Task: estimate the PBEsol result for ordered ZnS₀.₂₅Se₀.₅Te₀.₂₅ (Pmm2, #25) (at 4 GPa) (remark: doubtful: the k-mesh, or the interpolation on it, may be too coarse).
Answer: static dielectric constant 10

Task: estimate the r2SCAN result for K₂LiAs (Cmcm, #63).
Answer: enthalpy of formation -0.6 eV/atom

Experimentally, Cu3AsS4 (Pmn21) has a volume of 18.27 Å³/atom (diffraction).
Task: estimate the BEEF-vdW result for Cu₃AsS₄ (P4̄3m, #215).
Answer: atomic volume 19 Å³/atom

Q: What does r2SCAN give for Ga4Al3N2As5 (Imm2) (remark: doubtful: the gap is so narrow that the bands may be inverted)?
A: The electron effective mass is 0.07 mₑ.

Q: What does r2SCAN give for ordered AgIn₀.₅Ga₀.₅S₂ (I4̄2m, #121)?
A: The atomic volume is 23 Å³/atom.

Q: What does rev-vdW-DF2 give for VClBr3 (Pmn21) (at 1 GPa)?
A: The density of states within about 0.2 eV of the Fermi energy is 0.907 states/eV per atom, the spin polarization P close to the Fermi level is 100 % and the largest atomic spin magnetic moment is 1.005 Bohr magnetons.

Task: estimate the r2SCAN result for HfNi2Si2 (I4/mmm) (-1.5% uniaxial strain along [100]).
Answer: density of states within about 0.2 eV of the Fermi energy 0.503 states/eV per atom, energy difference ΔE with respect to the unstrained lattice 1.774 meV atom⁻¹ and uniaxial tensile stress (negative in compression) -2.715 GPa

Task: estimate the HSE06 result for V₂GaC MAX phase (-2.4% biaxial strain in the (10-10) plane).
Answer: computed bandgap 0.0 eV